Simulation summary

Compound, Symmetry, Case, Method, Remark, Result, measured
tetragonal ordered Si0.5Ge2.5N4, "I-4, No. 82", "neutral Ge vacancy (VGe) (site 2 of 2), periodic cell with 28 atoms", r²SCAN, -, computed largest gap near E_F 1.095 eV; computed electronic gap between occupied and empty levels 0.666 eV, -
orthorhombic ScPdSb, "Imm2, No. 44", with +0.75% equibiaxial strain parallel to (110) in the ordered crystal's frame, LDA, -, computed largest gap near E_F 0.239 eV; computed electronic gap between occupied and empty levels 0.239 eV, unstrained ScPdSb (F-43m): band gap 0.23 eV
trigonal ordered W0.5Mo0.5Se1.5Te0.5, "P3m1, No. 156", "Bi-for-Se substitution (BiSe) (site 1 of 3), substituted fraction x = 1/12", PBE+D3(BJ), -, computed largest gap near E_F 0.535 eV; computed electronic gap between occupied and empty levels 0.000 eV, -
tetragonal ordered In0.25Ga0.5Al0.25As, "P-4m2, No. 115", "neutral As vacancy (VAs) (next to 2 Ga and 2 In), periodic cell with 64 atoms", r2SCAN+D3(BJ), -, computed largest gap near E_F 0.563 eV; computed electronic gap between occupied and empty levels 0.023 eV, -
Mg3Zn5S4Se4, Pm, "neutral O interstitial, 32-atom cell", HSE06@PBE, -, computed largest gap near E_F 2.768 eV; computed electronic gap between occupied and empty levels 2.768 eV, -
rhombohedral ordered Sn0.5Ge0.25Si0.25, "R3m, No. 160", "neutral Sn-on-Si antisite (SnSi), periodic cell with 28 atoms", HSE06, -, computed largest gap near E_F 0.604 eV; computed electronic gap between occupied and empty levels 0.604 eV, -
BaI2, P-62m, "Te substituting for I (11-fold site), 16.7% Te", GGA-PBE, -, computed largest gap near E_F 1.867 eV; computed electronic gap between occupied and empty levels 0.268 eV, -
monoclinic LuScSi2O7, "C2, No. 5", "N-for-O substitution (NO) (site 3 of 4), substituted fraction x = 1/21", GGA-PBEsol, -, computed largest gap near E_F 3.425 eV; computed electronic gap between occupied and empty levels 0.684 eV, -
rhombohedral ordered Na0.5Li0.5Ta0.5Nb0.5O3, "R3, No. 146", -, HSE06@PBE, -, computed largest gap near E_F 5.099 eV; computed electronic gap between occupied and empty levels 5.099 eV, -
tetragonal ordered Hf0.5Zr0.5Ge0.5Sn0.5O4, "I-4, No. 82", "neutral H interstitial defect (H_{i}), periodic cell with 24 atoms", HSE06@PBE, doubtful, computed largest gap near E_F 2.471 eV, -
GaAl4As3Sb2, Cm, "Si substituting for Sb (site 1 of 2), 1 in 6", HSE06, -, computed largest gap near E_F 0.644 eV; computed electronic gap between occupied and empty levels 0.000 eV, -
monoclinic zinc hexafluorostannate (ZnSnF6), "Pm, No. 6", -, HSE06@PBE, -, computed largest gap near E_F 3.942 eV; computed electronic gap between occupied and empty levels 3.942 eV, -
In5Ga3Se5S3, P1, "neutral Se vacancy (site 4 of 5), 32-atom cell", MS2, -, computed largest gap near E_F 0.957 eV; computed electronic gap between occupied and empty levels 0.957 eV, -
orthorhombic SiS2, Ibam, "P substituting for S, 1 in 24", PBE+D3(BJ), -, computed largest gap near E_F 1.609 eV; computed electronic gap between occupied and empty levels 0.750 eV, -
hexagonal ZrSiC2, "P63mc, No. 186", -, r²SCAN, -, computed largest gap near E_F 1.116 eV; computed electronic gap between occupied and empty levels 1.116 eV, -
rhombohedral ordered Mg0.8Zn0.2O, "R-3m, No. 166", "neutral O vacancy (VO) (site 3 of 3), periodic cell with 40 atoms", mBJ, doubtful, computed largest gap near E_F 2.908 eV, -
rhombohedral ordered Ge0.5Si2.5N4, "R-3m, No. 166", "In-for-Si substitution (InSi) (4-fold site), substituted fraction x = 1/20", GGA-PBE, -, computed largest gap near E_F 2.458 eV; computed electronic gap between occupied and empty levels 0.000 eV, -
trigonal MgGe2Br6, "P-3m1, No. 164", "Sb-for-Ge substitution (SbGe), substituted fraction x = 1/8", LDA, "doubtful: the moment doesn't fit the electron count, so bands are partly filled on this k-mesh", computed largest gap near E_F 1.801 eV; computed electronic gap between occupied and empty levels 0.000 eV, -
tetragonal calcium lanthanum sulphide (CaLa2S4), "I-42d, No. 122", "Na-for-Ca substitution (NaCa), substituted fraction x = 1/4", GGA-PBEsol, -, computed largest gap near E_F 1.988 eV; computed electronic gap between occupied and empty levels 0.000 eV, "undoped CaLa2S4 (Th3P4 type, I-43d): band gap 2.7 eV (powder)"
tetragonal Si8C5Ge3, "P-4, No. 81", "As-for-C substitution (AsC) (site 4 of 4), substituted fraction x = 1/10", TPSS, -, computed largest gap near E_F 0.284 eV; computed electronic gap between occupied and empty levels 0.000 eV, -
RbKTiCl6, F-43m, "neutral Rb interstitial, 36-atom cell", HSE06, -, computed largest gap near E_F 2.475 eV; computed electronic gap between occupied and empty levels 0.294 eV; net spin magnetisation per cell 1 μB; maximum spin magnetic moment on a single atom 0.480 μB, -
zinc-blende cadmium(II) telluride, -, "neutral Cd vacancy (VCd), periodic cell with 32 atoms", PBE+D4, -, computed largest gap near E_F 0.785 eV; computed electronic gap between occupied and empty levels 0.000 eV, "undoped CdTe (cubic, F-43m): band gap 1.45 eV"
trigonal Ga2AlSb3, "P3m1, No. 156", -, revPBE, -, computed largest gap near E_F 0.248 eV; computed electronic gap between occupied and empty levels 0.248 eV, -
cubic Na3BiSe4, "I-43m, No. 217", -, GGA-PBEsol, -, computed largest gap near E_F 1.640 eV; computed electronic gap between occupied and empty levels 0.000 eV, -